Computed values

Cu2GeI4 (P-3m1)
functional: r2SCAN
computed bandgap: 1.6 eV

Cu2SiSe3 (Imm2)
functional: HSE06
computed bandgap: 0.6 eV

HgCd7Te8 (F-43m)
functional: HSE06
computed bandgap: 1.3 eV

triclinic La₂Y₆₈Hf₃Mo₁₁O₁₄₄ (P1̄)
functional: HSE06
computed bandgap: 3.5 eV

monoclinic Mg₆V₁₁TcO₃₆ (Cm)
functional: r2SCAN
computed bandgap: 0.7 eV

orthorhombic AmF₂ (Pnma)
functional: HSE06
computed bandgap: 1.7 eV

chalcopyrite BeSiN₂
functional: GW (G0W0@r2SCAN)
computed bandgap: 5.7 eV

orthorhombic Zr₂RhPt₇ (Cmmm)
functional: r2SCAN
computed bandgap: 0.0 eV

rhombohedral DyPaO₄ (R3̄m)
functional: HSE06
remark: 4f levels left out
computed bandgap: 5.0 eV

orthorhombic CsBO₂ (Pnma)
functional: HSE06
computed bandgap: 5.5 eV

trigonal HgScIO₆ (P312)
functional: r2SCAN+rVV10
computed bandgap: 1.3 eV

tetragonal Ge₂SiO₆ (P4₂/mnm)
functional: r2SCAN
computed bandgap: 3.5 eV

Ba2Mg4Ge3 (P-62m)
functional: HSE06
computed bandgap: 0.1 eV

Y6PtTe5 (P-3m1)
functional: r2SCAN+D4
computed bandgap: 0.0 eV

hexagonal Si₃TeO₉ (P6₃/m)
functional: HSE06
computed bandgap: 5.2 eV

monoclinic Mg₇Hg₇ZnMoSe₈S₈ (Pm)
functional: r2SCAN+rVV10
computed bandgap: 0.0 eV

tetragonal Ti₂InAs₂O (I4/mcm)
functional: r2SCAN
computed bandgap: 0.0 eV

rhombohedral GaIrO₃ (R3̄)
functional: DD-RSH-CAM with spin-orbit coupling
computed bandgap: 2.9 eV

PtS-type PtO
functional: HSE06
computed bandgap: 1.0 eV
observed: PtO (phase not stated): band gap = 1.3 eV (anodic passive film on the metal)

trigonal Ba₂₃PbSb₈(BO₃)₈ (P3m1)
functional: r2SCAN
computed bandgap: 1.6 eV

orthorhombic Ca₃Au₂Ga₉ (Immm)
functional: r2SCAN
computed bandgap: 0.0 eV

cubic BeAl₆As₄Se₄ (F4̄3m)
functional: HSE06
computed bandgap: 2.4 eV

corundum-type Cr₂O₃
functional: HSE06
computed bandgap: 4.5 eV
observed: band gap = 3.4 eV

tetragonal LiBaMgGaSiN₄ (I4̄)
functional: r2SCAN
computed bandgap: 2.7 eV

La2Zr4Ti2N9 (C2/m)
functional: PBEsol
computed bandgap: 0.0 eV

monoclinic InAl₂Cl₇ (C2)
functional: HSE06
computed bandgap: 5.0 eV

trigonal Mg₃Cd₂Sc₁₀Zr₂Te₂₁Se₃ (P3m1), no spin
functional: r2SCAN+rVV10
computed bandgap: 0.2 eV

tetragonal Li₂CaAl₂O₂N₂ (P4₂/m)
functional: HSE06
computed bandgap: 5.0 eV

rhombohedral LiCaGaAsS (R3̄m)
functional: HSE06
computed bandgap: 1.6 eV

monoclinic InRuO₄ (P2₁/c)
functional: HSE06
computed bandgap: 1.8 eV

rhombohedral TiTa₂AsP₆O₂₄ (R3)
functional: r2SCANh
computed bandgap: 2.7 eV

orthorhombic SnTe (Pnma)
functional: HSE06
computed bandgap: 0.3 eV
observed: SnTe (NaCl type, Fm-3m): band gap = 0.3 eV